DFT results

IrPb2 (Fm-3m) (on the lattice of IrSn2) was studied in OFR2, where its calculated band gap equals 0.00 eV.
Y2RuZnC (P4/mmm) (+1% biaxial strain in the (100) plane) was studied in DFT-HSE06, where its density of states within about 0.2 eV of the Fermi level equals 0.223 states/eV per atom, its energy relative to the unstrained cell equals 4.087 meV/atom and its mean in-plane stress, positive in tension equals 3.380 GPa.
Within optB88-vdW, MnSn2 (I4/mcm) (+2.4% biaxial strain in the (110) plane) is found to have a calculated band gap of 0.00 eV.
Within vdW-DF-cx, HgZn4S3Se2 (Imm2) (+1.2% biaxial strain in the (100) plane) is found to have a calculated smallest direct gap of 0.953 eV.
Within PBEsol+DMFT, Pd3Sn (P63/mmc) is found to have a largest lasting moment of a d shell in the paramagnet of 0.008 μB, a largest instantaneous moment of a d shell of 0.676 μB and a mass enhancement of the quasiparticles of 1.029.
Within DFT-HSE06, MgCd3Zn2S6 (P3m1) (on the lattice of MgCd3Zn2Se6) is found to have a calculated band gap of 2.12 eV.
Sr2Fe2OSe2F2 (I4/mmm) (spins ferromagnetic) was studied in DFT-PBEsol, where its formation energy equals -1.99 eV per atom.
Within DFT-PBEsol, GaTlBi2 (Ama2) is found to have a density of 8.073 g/cm³, a mean distance to the nearest neighbour of 2.791 Å, a lattice constant a of 9.380 Å, a lattice constant b of 9.310 Å, a lattice constant c of 13.04 Å and a mean distance from the Tl site to its 4 nearest neighbours of 2.940 Å.
layered LiCrO2 was studied in DFT-PBEsol (remark: not the ground state), where its lowest optical phonon at the zone centre (negative if imaginary) equals 229.8 cm⁻¹.
ZrTiPt2Si2 (P-4m2) was studied in DFT-r2SCAN, where its calculated band gap equals 1.21 eV.
Within DFT-PBEsol, Mg6Te5Se (C2/m) (-3.6% uniaxial strain along [010], other dimensions held) is found to have a hole mass (harmonic mean over directions) of 0.304 m_e, an energy relative to the unstrained cell of 10.65 meV/atom and a uniaxial stress, positive in tension of -3.956 GPa.
Within DFT-r2SCAN, Y4Au3Zn (P4/mmm) is found to have a formation energy of -0.81 eV per atom.
Within DFT-r2SCAN, Ga5NPAs3 (P1) (P1 order with 40% unlike pairs) is found to have a formation energy of -0.38 eV per atom.
Cu3P (Pm-3m) was studied in DFT-r2SCAN, where its hole mass (harmonic mean over directions) equals 0.746 m_e.
Within rVV10, C40H42 (P-1) (at 1 GPa) is found to have a longest distance from C to its first shell of neighbours of 1.505 Å and a change in volume of -6.300 %.
Within DFT-PBEsol, orthorhombic SrCuO2 (at 15 GPa) is found to have a volume of 12.4 Å³ per atom.
KMgPO4 (P21/c) was studied in DFT-PBEsol, where its electron effective mass equals 0.51 electron masses.
Cs2InCrI6 (Fm-3m) was studied in DFT-PBEsol (remark: not the ground state), where its largest spin moment on one atom equals 3.076 μB.
Within DFT-PBEsol, SrSc2TiO6 (P4/mmm) is found to have a formation energy of -2.61 eV per atom.
wolframite InTaO4 (-3% uniaxial strain along [100]) was studied in DFT-PBEsol (remark: without LO-TO splitting), where its highest zone-center phonon equals 812 cm⁻¹. Experiment gives unstrained InTaO4 (P2/c) a highest zone-centre phonon of 829 cm⁻¹ (powder, Raman scattering).
Within DFT-PBEsol, La3LuCo4Sn2 (Amm2) (at 1.5 GPa) is found to have a volume of 19.9 Å³ per atom.
MgScInSiO6 (R3) (on the lattice of MgAlInSiO6) was studied in DFT-HSE06, where its mean distance to the nearest neighbour equals 1.846 Å and its mean distance from the Sc site to its 6 nearest neighbours equals 2.069 Å.
Within r²SCANh, CN6O (Pnma) is found to have a calculated smallest direct gap of 4.704 eV and a median energy of the optical transitions of 7.583 eV.
Within HSE06+BSE, Lu3AlO6 (Cmc21) (+3.6% biaxial strain in the (100) plane) is found to have a refractive index at 589 nm with excitons of 2.015.